## NaBeAs in P4/nmm, tetragonal
HSE06 results
remark: doubtful
electron band mass: 0.45 m_0

## HfW5Ga2 in P-4m2, tetragonal
PBEsol results
enthalpy of formation: 0.0 eV per atom

## CuGe2P3 in Imm2
AM05 results
N(E) within ~0.2 eV of EF: 0.068 states/eV per atom

## SbTe2 in C2/m, monoclinic
PBEsol+D3(BJ) results
remark: doubtful: it includes the strain energy of another functional's geometry
enthalpy of formation: 0.0 eV per atom

## MgZr3 in I4/mmm, tetragonal, +1.5% biaxial strain parallel to (001)
r²SCAN+D3(BJ) results
remark: doubtful: the average over energy may be far from the value at the Fermi level itself, and can even change the other way
N(E) within ~0.2 eV of EF: 0.768 states/eV per atom

## Ti4PtPd in P4/mmm, tetragonal
AM05 results
remark: without LO-TO splitting
highest-frequency Γ mode without LO–TO splitting: 327 cm^-1

## cubic perovskite LaFeO3
BLYP results
remark: without LO-TO splitting
highest-frequency Γ mode without LO–TO splitting: 585 cm^-1
experiment: LaFeO3 (Pnma): highest zone-centre phonon 642 cm⁻¹ (at 80 K, by Raman scattering, on a powder)

## Cd2MgZnS2Se2 in Pm, monoclinic
PBEsol results
incompressibility: 58 GPa

## MgGeP2O8 in C2/m, monoclinic, uniaxial [001] strain of +2%
HSE06+BSE results
lowest direct exciton binding energy: 0.851 eV
index of refraction n at a wavelength of 589 nm accounting for electron-hole attraction: 1.778

## La2Y2O4TeSe in Amm2, orthorhombic, +2% biaxial strain parallel to (001)
HSE06 results
calculated direct gap Eg,dir: 2.887 eV

## SnGe2C2 in Imm2, orthorhombic
LDA results
atomic volume: 15 Å³ per atom

## CaAl2B2O7 in R32
MACE-MPA-0 (machine-learned potential) results
lowest q = 0 optical phonon frequency ν_opt (minus sign if imaginary): 55.01 cm^-1